First-principles data

* CoRu3 (P63/mmc), (20-21) surface: r2SCAN meta-GGA surface formation energy 2.89 J/m²
* fcc Pr (Fm-3m), (331) surface: r2SCAN meta-GGA workfunction 2.93 eV [lab value: Pr (P63/mmc): work function 2.7 eV (mean of literature values)]
* Nb2F5 (Im-3m, no. 229): r2SCAN+rVV10 ΔE_f -3.06 eV atom⁻¹
* NaV2O4 (C2/c, no. 15): r2SCAN+U modulus of rigidity (G) 40 GPa, Young's modulus of elasticity 103 GPa
* Nd5Ir2 (C2/c), (312) surface: r2SCAN meta-GGA workfunction 2.91 eV
* Nd6Ge3Se14 (P3, no. 143): the study of doping limits (r2SCAN+rVV10, against HSE06's band edges) n-type Fermi-level pinning position below the conduction band edge 1.01 eV, p-type pinning energy relative to the VBM 0.07 eV
* Zr3CuN(130) surface (Cmcm, no. 63): r2SCAN meta-GGA workfunction 3.70 eV
* CsSH (I4/m, no. 87): r2SCAN+rVV10 V/N 25.2 Å^3/atom
* ordered inverse spinel Zn2SnO4 (P4122, no. 91): r2SCAN+rVV10 ΔE_f -1.78 eV atom⁻¹
* Zn8ScTi7F48 (R-3, no. 148): r2SCAN0 (remark: the magnetic order is undecided) largest site-resolved magnetic moment 0.12 μ_B, spontaneous magnetization 0.01 T
* Ba4Mg (C2/m, no. 12): r2SCAN meta-GGA V/N 58.1 Å^3/atom
* ReB2-type MnB2 (P63/mmc): r2SCAN meta-GGA largest site-resolved magnetic moment 0.60 μ_B, spontaneous magnetization 0.00 T, absolute spin polarisation at the Fermi level 0.00 %, energy advantage of parallel spin alignment over the best alternative arrangement -11 meV per magnetic atom [lab value: MnB2 (AlB2 type, P6/mmm): saturation moment per atom 0.0833 μB (bulk magnetic measurements); MnB2 (P6/mmm): ordered moment 2.6 μB (for Mn, 77 K)]
* Bi2Si3O9 (P63/m, no. 176): a fit to the RPA's screening (on r2SCAN's bands) range-separation parameter μ 1.33 Å⁻¹
* AgCdGaTe3(310) surface (C2221, no. 20): r2SCAN+rVV10 adsorption energy of undissociated H2S with the run's XC functional -0.80 eV
* Mg4TeSe2S (P-4m2, no. 115): vdW-DF3-opt2 ΔE_f -1.21 eV atom⁻¹
* beta-Mg2V2O7: r2SCAN meta-GGA modulus of rigidity (G) 47 GPa, Young's modulus of elasticity 120 GPa
* Tl2Cu2Hf3Se8 (C2/m): HSE06 hybrid DFT theoretical direct band gap 1.38 eV, theoretical E_gap with SO coupling 1.22 eV
* anti-Ruddlesden–Popper Ca4Bi2O, neutral V_{Ca} center, at the Ca-rich extreme: r2SCAN+rVV10 defect formation enthalpy ΔH_f 3.22 eV
* Ba(BrO3)2 (Fdd2, no. 43): an estimate of Ce³⁺'s light (PBEsol ΔSCF and a learned potential's force constants, scaled to measurement) estimated photon energy of 5d → 4f emission from trivalent cerium 2.75 eV
* Ag8InGa7Se8S8 (P1): r2SCANh theoretical energy band gap 1.75 eV
* RbCaAs (P4/nmm, no. 129): HSE06 hybrid DFT theoretical energy band gap 2.11 eV
* Bi4Te3Se3 (Cm, no. 8): r2SCAN+rVV10 theoretical energy band gap 0.49 eV
* Cd2Ti3O8(0001) surface (P63mc, no. 186): r2SCAN meta-GGA (remark: may be polar) surface formation energy 0.95 J/m²
* Fe2B7 (Pbam, no. 55): r2SCAN meta-GGA (remark: the magnetic order is undecided) magnetic moment per atom 0.00 μB per atom